WMo5N6 in P-3m1 by PET-OMAD-S (machine-learned potential) → G_Hill 202.1 GPa, Young's modulus (Voigt–Reuss–Hill average) 508.2 GPa, elastic stiffness c11 525.6 GPa, elastic stiffness c12 238.4 GPa, elastic stiffness c13 238.3 GPa, elastic stiffness c33 680.7 GPa
orthorhombic BaO6SrZr2 in Pmm2 by PBEsol → G_Hill 84.17 GPa, Young's modulus (Voigt–Reuss–Hill average) 213.8 GPa, ν_VRH 0.270, polycrystalline P-wave velocity 6.796 km s⁻¹, polycrystalline shear wave velocity 3.813 km s⁻¹
tetragonal O6PbSnTi2 in P4mm by MACE-MPA-0 (machine-learned potential) → G_Hill 37.88 GPa, Young's modulus (Voigt–Reuss–Hill average) 95.81 GPa, elastic stiffness c11 191.8 GPa, elastic stiffness c12 35.51 GPa, elastic stiffness c13 34.87 GPa, elastic stiffness c33 74.79 GPa
orthorhombic AlAsBSb in Pmm2 by LDA → G_Hill 52.97 GPa, Young's modulus (Voigt–Reuss–Hill average) 131.2 GPa
monoclinic Al2GaN4Sc in Cm by MACE-MPA-0 (machine-learned potential) → G_Hill 78.06 GPa, Young's modulus (Voigt–Reuss–Hill average) 201.8 GPa, ν_VRH 0.293, polycrystalline P-wave velocity 8.225 km s⁻¹, polycrystalline shear wave velocity 4.452 km s⁻¹, Debye temperature Θ_D from the average sound velocity 649.0 K
tetragonal Te5Tl2 in I4/m by PBEsol → G_Hill 10.92 GPa, Young's modulus (Voigt–Reuss–Hill average) 27.46 GPa, elastic stiffness c11 38.18 GPa, elastic stiffness c12 5.63 GPa, elastic stiffness c13 9.81 GPa, elastic stiffness c33 44.21 GPa
tetragonal O6SnSr2Zr in P4/mmm by PBE → G_Hill 87.83 GPa, Young's modulus (Voigt–Reuss–Hill average) 220.2 GPa, elastic stiffness c11 263.9 GPa, elastic stiffness c12 110.0 GPa, elastic stiffness c13 75.76 GPa
cubic boron monoarsenide by PBE → G_Hill 125.0 GPa, Young's modulus (Voigt–Reuss–Hill average) 285.0 GPa, elastic stiffness c11 266.6 GPa, elastic stiffness c12 64.49 GPa, elastic stiffness c44 144.1 GPa; vs experimental value: shear modulus 128 GPa (cubic), Young's modulus 388 GPa (cubic, single crystal), C11 285 GPa (zinc blende, single crystal, surface acoustic waves and picosecond ultrasonics), C12 76 GPa (single crystal, 295 K, picosecond interferometry), C44 173 GPa (single crystal, 295 K, picosecond interferometry)
tetragonal BrClCr2Na6O8 in P4mm by PET-OMat-S (machine-learned potential) → G_Hill 17.57 GPa, Young's modulus (Voigt–Reuss–Hill average) 44.41 GPa, elastic stiffness c11 60.35 GPa, elastic stiffness c12 18.70 GPa, elastic stiffness c13 16.03 GPa, elastic stiffness c33 59.80 GPa
monoclinic GaN3ScY in Cm by SevenNet-l3i5 (machine-learned potential) → G_Hill 46.81 GPa, Young's modulus (Voigt–Reuss–Hill average) 124.6 GPa, ν_VRH 0.331, polycrystalline P-wave velocity 6.255 km s⁻¹, polycrystalline shear wave velocity 3.146 km s⁻¹, Debye temperature Θ_D from the average sound velocity 432.0 K
rhombohedral Li2NbO6V in R-3, on the lattice of Li2TaNbO6 by CHGNet 0.3.0 (machine-learned potential) → G_Hill 56.79 GPa, Young's modulus (Voigt–Reuss–Hill average) 126.9 GPa, elastic stiffness c11 140.7 GPa, elastic stiffness c12 15.90 GPa, elastic stiffness c13 26.25 GPa, elastic stiffness c33 87.17 GPa
rock-salt CdS in Fm-3m by MACE-MPA-0 (machine-learned potential) → G_Hill 30.65 GPa, Young's modulus (Voigt–Reuss–Hill average) 80.40 GPa, elastic stiffness c11 113.3 GPa, elastic stiffness c12 50.07 GPa, elastic stiffness c44 30.01 GPa, ν_VRH 0.312; vs experimental value: CdS (P63mc): Young's modulus 42 GPa; CdS (hexagonal, P63mc): shear modulus 15 GPa (polycrystal, 293 K), Poisson's ratio 0.38 (polycrystal, 293 K)
tetragonal In3P2Sb in I-4m2, on the lattice of In3As2Sb by PBEsol → G_Hill 25.61 GPa, Young's modulus (Voigt–Reuss–Hill average) 63.33 GPa, elastic stiffness c11 78.40 GPa, elastic stiffness c12 14.43 GPa, elastic stiffness c13 27.90 GPa, elastic stiffness c33 63.51 GPa
orthorhombic AgCu2Sn in Pmm2 by MACE-MPA-0 (machine-learned potential) → G_Hill 25.01 GPa, Young's modulus (Voigt–Reuss–Hill average) 68.49 GPa, ν_VRH 0.369, polycrystalline P-wave velocity 3.648 km s⁻¹, polycrystalline shear wave velocity 1.660 km s⁻¹, Debye temperature Θ_D from the average sound velocity 220.3 K
orthorhombic InN4Y3 in Cmmm by CHGNet 0.3.0 (machine-learned potential) → G_Hill 49.39 GPa, Young's modulus (Voigt–Reuss–Hill average) 133.0 GPa, ν_VRH 0.347, polycrystalline P-wave velocity 5.799 km s⁻¹, polycrystalline shear wave velocity 2.808 km s⁻¹, Debye temperature Θ_D from the average sound velocity 385.3 K
hexagonal CInLaNb in P63mc by SevenNet-0 (machine-learned potential) → G_Hill 31.57 GPa, Young's modulus (Voigt–Reuss–Hill average) 83.52 GPa, elastic stiffness c11 101.7 GPa, elastic stiffness c12 43.96 GPa, elastic stiffness c13 73.29 GPa, elastic stiffness c33 175.0 GPa
La2ScAlO6 in R-3 by MACE-MPA-0 (machine-learned potential) → G_Hill 69.48 GPa, Young's modulus (Voigt–Reuss–Hill average) 183.9 GPa, elastic stiffness c11 295.8 GPa, elastic stiffness c12 140.4 GPa, elastic stiffness c13 100.2 GPa, elastic stiffness c33 292.7 GPa
c-boron nitride by rev-vdW-DF2 → G_Hill 386.0 GPa, Young's modulus (Voigt–Reuss–Hill average) 864.1 GPa, elastic stiffness c11 784.8 GPa, elastic stiffness c12 175.2 GPa, elastic stiffness c44 452.0 GPa; vs experimental value: shear modulus 409 GPa (cubic, isotropic average), Young's modulus 850 GPa (cubic, polycrystal, bulk, 100 nm indent depth, nanoindentation), C11 820 GPa (cubic (c-BN)), C12 190 GPa, C44 480 GPa (cubic)
cubic HgIr3N in Pm-3m by PET-OMat-S (machine-learned potential) → G_Hill 42.86 GPa, Young's modulus (Voigt–Reuss–Hill average) 121.2 GPa, elastic stiffness c11 293.1 GPa, elastic stiffness c12 203.2 GPa, elastic stiffness c44 41.53 GPa, ν_VRH 0.413
Fe2CoCu in I4/mmm by PET-OMat-S (machine-learned potential) → G_Hill 58.42 GPa, Young's modulus (Voigt–Reuss–Hill average) 155.9 GPa, highest Γ-point phonon frequency of the simulation cell 284.2 cm⁻¹, E − E(Pmmm ordering) -7.393 meV atom⁻¹, ν_VRH 0.335, polycrystalline P-wave velocity 5.279 km s⁻¹
tetragonal CoMoRuTi3 in P4mm by MACE-MPA-0 (machine-learned potential) → G_Hill 61.52 GPa, Young's modulus (Voigt–Reuss–Hill average) 165.4 GPa, elastic stiffness c11 304.4 GPa, elastic stiffness c12 122.6 GPa, elastic stiffness c13 111.2 GPa, elastic stiffness c33 299.6 GPa
Nb2TaVO8 in Cmm2 by PET-OMat-S (machine-learned potential) (remark: not the ground state) → G_Hill 76.46 GPa, Young's modulus (Voigt–Reuss–Hill average) 201.0 GPa
Ni8CN in Fm-3m by MACE-MPA-0 (machine-learned potential) → G_Hill 82.22 GPa, Young's modulus (Voigt–Reuss–Hill average) 218.3 GPa, elastic stiffness c11 361.4 GPa, elastic stiffness c12 135.9 GPa, elastic stiffness c44 66.42 GPa, ν_VRH 0.328
SnHgSeTe in Pm by LDA → G_Hill 15.85 GPa, Young's modulus (Voigt–Reuss–Hill average) 42.70 GPa, ν_VRH 0.347, polycrystalline P-wave velocity 2.870 km s⁻¹, polycrystalline shear wave velocity 1.389 km s⁻¹, Debye temperature Θ_D from the average sound velocity 155.7 K
rhombohedral B4GaN3P2 in R3m by PET-OMAD-S (machine-learned potential) → G_Hill 126.2 GPa, Young's modulus (Voigt–Reuss–Hill average) 314.4 GPa, elastic stiffness c11 339.7 GPa, elastic stiffness c12 143.3 GPa, elastic stiffness c13 89.39 GPa, elastic stiffness c33 555.3 GPa
ScYN2 in P4/mmm by PBEsol → G_Hill 141.1 GPa, Young's modulus (Voigt–Reuss–Hill average) 338.0 GPa, elastic stiffness c11 372.5 GPa, elastic stiffness c12 93.69 GPa, elastic stiffness c13 90.92 GPa, elastic stiffness c33 380.7 GPa
trigonal Hg2S3SeZn2 in P3m1 by PET-OMat-S (machine-learned potential) → G_Hill 21.63 GPa, Young's modulus (Voigt–Reuss–Hill average) 57.25 GPa, elastic stiffness c11 78.86 GPa, elastic stiffness c12 39.89 GPa, elastic stiffness c13 36.58 GPa, elastic stiffness c33 105.8 GPa
zincblende gallium(III) antimonide in F-43m by LDA → G_Hill 33.37 GPa, Young's modulus (Voigt–Reuss–Hill average) 83.45 GPa, elastic stiffness c11 86.88 GPa, elastic stiffness c12 40.12 GPa, elastic stiffness c44 42.35 GPa, ν_VRH 0.250; vs experimental value: shear modulus 34.2 GPa (isotropic average of measured elastic constants), Young's modulus 76 GPa (sphalerite), C11 88.5 GPa (ZnS type, single crystal, adiabatic), C12 40.2 GPa, C44 43.3 GPa (zincblende, single crystal), Poisson's ratio 0.3 (sphalerite)
rhombohedral CdSSnTe in R3m by MACE-MPA-0 (machine-learned potential) → G_Hill 7.41 GPa, Young's modulus (Voigt–Reuss–Hill average) 20.66 GPa, elastic stiffness c11 57.08 GPa, elastic stiffness c12 33.25 GPa, elastic stiffness c13 21.06 GPa, elastic stiffness c33 39.04 GPa
cubic Si3Sn5 in P-43m, on the lattice of Sn5Ge3 by PBEsol → G_Hill 30.15 GPa, Young's modulus (Voigt–Reuss–Hill average) 73.56 GPa, elastic stiffness c11 73.96 GPa, elastic stiffness c12 28.67 GPa, elastic stiffness c44 36.51 GPa, ν_VRH 0.220
trigonal CCr3N3Ta in P3m1 by PET-OMat-S (machine-learned potential) → G_Hill 182.9 GPa, Young's modulus (Voigt–Reuss–Hill average) 449.7 GPa, elastic stiffness c11 450.9 GPa, elastic stiffness c12 99.96 GPa, elastic stiffness c13 198.1 GPa, elastic stiffness c33 703.1 GPa
W6PtAl in Pm-3 by MACE-MPA-0 (machine-learned potential) → G_Hill 121.8 GPa, Young's modulus (Voigt–Reuss–Hill average) 324.8 GPa, elastic stiffness c11 550.0 GPa, elastic stiffness c12 213.3 GPa, elastic stiffness c44 97.83 GPa